{"compound": "Sr3NBi", "space_group": "Pm-3m", "method": "DFT-PBEsol", "remark": "doubtful: the gap is so narrow that the bands may be inverted", "me* [m₀]": 0.15}
{"compound": "Au4N3Br2Cl", "space_group": "C2", "method": "DFT-r2SCAN", "a-axis lattice constant [Å]": 11.46, "lattice constant b [Å]": 5.229, "c-axis lattice parameter [Å]": 8.206, "density ρ [g/cm³]": 8.580, "β angle of the conventional unit cell [deg]": 126.2, "first-shell N bond distance (max.) [Å]": 2.078}
{"compound": "monoclinic GaAl7N8", "space_group": "Cm, monoclinic", "system": "P = 5 GPa", "method": "DFT-PBEsol", "computed Eg [eV]": 4.0}
{"compound": "cubic Mg2Sn", "method": "DFT-r2SCAN", "volume per atom [Å³ per atom]": 26, "expt.": "volume = 25.80 Å³/atom (diffraction)"}
{"compound": "rhombohedral Cu4VNi3O8", "space_group": "R-3m, rhombohedral", "method": "PBE+U", "a-axis lattice constant [Å]": 5.996, "c-axis lattice parameter [Å]": 15.13}
{"compound": "hexagonal Sc4HgPb", "space_group": "P-6m2, hexagonal", "method": "DFT-PBEsol", "computed Eg [eV]": 0.0}
{"compound": "Mn2CoNi", "space_group": "Pmmm", "method": "MEAM (force field)", "volume per atom [Å³ per atom]": 12}
{"compound": "monoclinic Ca2TeO5", "space_group": "C2/c, monoclinic", "method": "DFT-PBEsol", "E_form [eV atom⁻¹]": -2.3}
{"compound": "monoclinic MoSn2Te6", "space_group": "C2/m, monoclinic", "method": "r2SCAN+rVV10", "average DOS within approximately ±0.2 eV of the Fermi level [states/eV per atom]": 0.579}
{"compound": "monoclinic GaAl2BSb4", "space_group": "Pm, monoclinic", "method": "MACE-MPA-0+D3(BJ) (machine-learned potential)", "K0 [GPa]": 68}
{"compound": "SnSb2Te4", "system": "2D slab, uniaxial strain of +3% in the sheet plane, transverse to the shortest primitive vector", "method": "PBE0@PBE", "VBM depth below vacuum [eV]": 5.2}
{"compound": "cubic PbP", "space_group": "Fm-3m, cubic", "system": "P = 4 GPa", "method": "WC", "volume per atom [Å³ per atom]": 23}
{"compound": "tetragonal Hf2Zn", "space_group": "I4/mmm, tetragonal", "method": "MACE-MPA-0 (machine-learned potential)", "remark": "without LO-TO splitting", "highest optical phonon frequency at Γ [cm-1]": 141}
{"compound": "MoWSe4", "space_group": "P-3m1", "system": "+2.4% uniaxial strain along [11-20]", "method": "HSE06@PBE", "computed Eg [eV]": 1.2, "expt.": "Mo0.5W0.5Se2 (monolayer, P63/mmc): optical gap = 1.57 eV (monolayer, 300 K, photoluminescence)"}
{"compound": "Er4V4Al7", "space_group": "I4/mmm", "method": "DFT-PBE", "a-axis lattice constant [Å]": 14.51, "c-axis lattice parameter [Å]": 5.588}
{"compound": "Co3Ag", "space_group": "Imm2", "method": "WC", "remark": "doubtful: it includes the strain energy of another functional's geometry", "E_form [eV atom⁻¹]": 0.3}